compound; space group; system; theory; result; lab value
CaLa2SnC; P4/mmm; -; DFT (r2SCAN); "length of lattice vector a 5.208 Å; unit-cell parameter c 5.053 Å; crystallographic density D_x 5.435 g/cm³; average nearest-neighbor distance 2.778 Å; average distance from C to its 6 nearest neighbors 2.578 Å"; -
LaPdSi; #109; -; DFT (r2SCAN); "length of lattice vector a 4.282 Å; unit-cell parameter c 14.67 Å; crystallographic density D_x 6.750 g/cm³; average nearest-neighbor distance 2.708 Å; shortest La–X distance (X in the first shell) 3.212 Å; maximum first-shell La–neighbour separation r_max 3.285 Å"; -
CdInPS; #160; +2.4% [0001] uniaxial strain; DFT (r2SCAN); "length of lattice vector a 4.139 Å; unit-cell parameter c 20.96 Å; crystallographic density D_x 4.650 g/cm³; average nearest-neighbor distance 2.549 Å; shortest P–X distance (X in the first shell) 2.535 Å; maximum first-shell P–neighbour separation r_max 2.566 Å"; -
3R-S2Ta; #160; (0001) in-plane biaxial strain of +1%; r2SCAN+D3(BJ); "length of lattice vector a 3.352 Å; unit-cell parameter c 18.27 Å; crystallographic density D_x 6.866 g/cm³; average nearest-neighbor distance 2.474 Å; shortest S–X distance (X in the first shell) 2.473 Å; maximum first-shell S–neighbour separation r_max 2.476 Å"; "unstrained S2Ta (3-layer polytype, R3m): a = 3.32, c = 17.94 Å (powder X-ray diffraction); unstrained S2Ta (hexagonal): density = 6.86 g/cm³ (298 K)"
As4Se3; #166; pressurized to 6 GPa; r2SCAN+D3(BJ); "length of lattice vector a 3.704 Å; unit-cell parameter c 35.90 Å; crystallographic density D_x 6.265 g/cm³; average nearest-neighbor distance 2.578 Å; shortest As–X distance (X in the first shell) 2.494 Å; maximum first-shell As–neighbour separation r_max 2.731 Å"; -
NbCoNiAl; F-43m; -; DFT (r2SCAN); "length of lattice vector a 5.962 Å; crystallographic density D_x 7.443 g/cm³; average nearest-neighbor distance 2.582 Å; shortest Al–X distance (X in the first shell) 2.582 Å; maximum first-shell Al–neighbour separation r_max 2.582 Å"; -
ordered Sc0.6Ga0.2Al0.2N; #160; -; DFT (r2SCAN); "length of lattice vector a 3.311 Å; unit-cell parameter c 41.10 Å; crystallographic density D_x 3.851 g/cm³; average nearest-neighbor distance 2.001 Å; shortest N–X distance (X in the first shell) 1.885 Å; maximum first-shell N–neighbour separation r_max 2.119 Å"; -
ordered In0.5Al0.5P0.5As0.5; #156; pressurized to 3 GPa; DFT (r2SCAN); "length of lattice vector a 4.031 Å; unit-cell parameter c 6.634 Å; crystallographic density D_x 4.405 g/cm³; average nearest-neighbor distance 2.408 Å; shortest Al–X distance (X in the first shell) 2.340 Å; maximum first-shell Al–neighbour separation r_max 2.453 Å"; -